Calculated properties

Compound  Space group  Case  Functional  Volume per atom [Å3/atom]  experimental value
Si2SnGeO8  Cmm2  -  rigid-ion Morse (force field)  9.5  -
berlinite (AlPO4)  P3121  P = 15 GPa  DFT (PBEsol)  10.0  AlPO4 (P3221) at ambient pressure: volume = 12.88 Å³/atom (298 K, diffraction)
AuSbSeTe  P3m1  -  DFT (PBE)  26.3  -
YAgOS  I-4m2  -  PET-MAD-S 1.6 (machine-learned potential)  18.0  -
CuInI4  P2/m  P = 1.5 GPa  r²SCAN+D3(BJ)  31.2  -
ZrTe2  P63/mmc  -  r²SCAN+rVV10  31.5  -
In2PSb  P3m1  -  PET-MAD-S 1.6 (machine-learned potential)  30.1  -
In4P2AsSb  P-4m2  -0.75% biaxial strain parallel to (001)  MACE-MPA-0 (machine-learned potential)  29.4  -
GaAl5P3As3  P3m1  -1% biaxial strain parallel to (0001)  DFT-LDA  20.8  -
PbSc2ZrO6  R32  -  SevenNet-l3i5+D3(BJ) (machine-learned potential)  12.8  -
Ge3Si3N8  R3  -1.6% biaxial strain in the (0001) plane  DFT-LDA  10.1  -
KScO2  R-3m  -  RPBE  14.5  -